compound	space group	system	method	remark	result	observed
LiAlHf<sub>2</sub>O<sub>6</sub>	P4/mmm	-	MACE-MPA-0 (machine-learned potential)	-	lowest Γ-point phonon frequency excluding acoustic modes (imaginary reported as negative) -332.5 cm^-1	-
InBN<sub>2</sub>	P3m1	-	MACE-MPA-0 (machine-learned potential)	-	cell volume per atom 10.6 Å³/atom	-
In<sub>3</sub>AlP<sub>3</sub>As	P3m1	uniaxial strain ε = -0.75% along [0001]	r²SCAN	-	cell volume per atom 24.9 Å³/atom	-
Si3Ge3N8	Pm	+2.25% biaxial strain in the (010) plane	PBEsol	-	direction-averaged in-plane stress σ<sub>ip</sub> (positive for tension) 10.14 GPa	-
Y<sub>2</sub>BiSbO<sub>7</sub>	Imma	[001]–[010] shear strain: +3.6%	PBE	-	calculated E<sub>g</sub> (direct) 2.735 eV	-
CoPdNi<sub>2</sub>Si<sub>8</sub>	Cm	-	MACE-MPA-0 (machine-learned potential)	-	G<sub>H</sub> 39.27 GPa; polycrystalline Young's modulus (Hill) 108.8 GPa; Voigt-Reuss-Hill Poisson ratio ν<sub>VRH</sub> 0.386; v<sub>L</sub> (polycrystal) 6.490 km/s; polycrystalline transverse sound velocity 2.797 km/s; θ<sub>D</sub>^el 390.5 K	-
cubic magnesium germanide	-	-	PBEsol	-	lattice constant a 6.368 Å; theoretical density 3.118 g/cm³; nearest-neighbor distance averaged over all atoms 2.757 Å	a = 6.38 Å (antifluorite, 298 K), density 3.08 g/cm³ (antifluorite)
NiAl<sub>2</sub>	Immm	-	PBE	-	E<sub>f</sub> -0.40 eV atom⁻¹	-
BeF2	Fm-3m	-	r²SCAN	-	cell volume per atom 7.7 Å³/atom	BeF2 (P6222): volume 12.43 Å³/atom (diffraction)
PdAu3Sn	P3m1	-	PET-OMat-S (machine-learned potential)	without LO-TO splitting	highest optical phonon frequency at Γ 151 cm^-1	-
HfNb<sub>2</sub>N<sub>3</sub>	P-3m1	-	optB88-vdW	-	cell volume per atom 11.1 Å³/atom	-
VNbSe4	P21/c	spins alternating (001) planes	PBEsol	-	cell volume per atom 19.8 Å³/atom	-
NbSSe	-	sheet	r²SCAN	doubtful	vacuum work function 5.78 eV	-
Ca2HfZrO6	I4/m	-	PBEsol	-	theoretical density 5.749 g/cm³; nearest-neighbor distance averaged over all atoms 2.135 Å; lattice constant a 5.611 Å; cell parameter along the c axis 8.182 Å; average of the 8 shortest interatomic distances from the Ca site 2.636 Å	-
Li<sub>6</sub>CSe	P-6m2	pressure: 3 GPa	PBE+D3(BJ)	-	N(E) within ~0.2 eV of E<sub>F</sub> 0.099 states/eV per atom	-
AlBN<sub>2</sub>	R3m	uniaxial strain ε = +1% along [0001]	PBEsol	-	low-frequency dielectric constant 10.1	-
Hf<sub>2</sub>TiVN<sub>4</sub>	P4mm	pressure: 8 GPa	r²SCAN	-	(V − V<sub>0</sub>)/V<sub>0</sub> -2.728 %	-
hcp Ru	P63/mmc	+3.38% shear strain between [0001] and [1-100]	RPBE	-	calculated electronic band gap 0.00 eV	unstrained Ru (hexagonal, P63/mmc): band gap 0 eV (a metal, no gap)
GaTe	-	sheet	PBE+D4	-	calculated electronic band gap 1.55 eV	-
Ba<sub>2</sub>PbSn<sub>3</sub>O<sub>9</sub>	P4/mmm	pressure: 10 GPa	PBE	-	cell volume per atom 13.5 Å³/atom	-
silicon carbide	P-6m2	-	PET-OMAD-S (machine-learned potential)	-	energy relative to the P3m1 phase 1091 meV/atom	-
TiTaO4	Cmmm	-1% uniaxial strain along [010]	CHGNet 0.3.0 (machine-learned potential)	-	strain energy E<sub>s</sub> 0.805 meV/atom; uniaxial stress σ (positive in tension) -2.013 GPa	-
Sc<sub>5</sub>Al<sub>2</sub>P<sub>7</sub>	C2/m	biaxial ε<sub>∥</sub> = +1%, (010) plane	PET-OMAD-S (machine-learned potential)	-	strain energy E<sub>s</sub> 2.662 meV/atom; direction-averaged in-plane stress σ<sub>ip</sub> (positive for tension) 2.357 GPa	-
SnSi<sub>5</sub>C<sub>6</sub>	P3m1	biaxial ε<sub>∥</sub> = -2.4%, (10-10) plane	GFN1-xTB (tight binding)	-	cell volume per atom 11.2 Å³/atom	-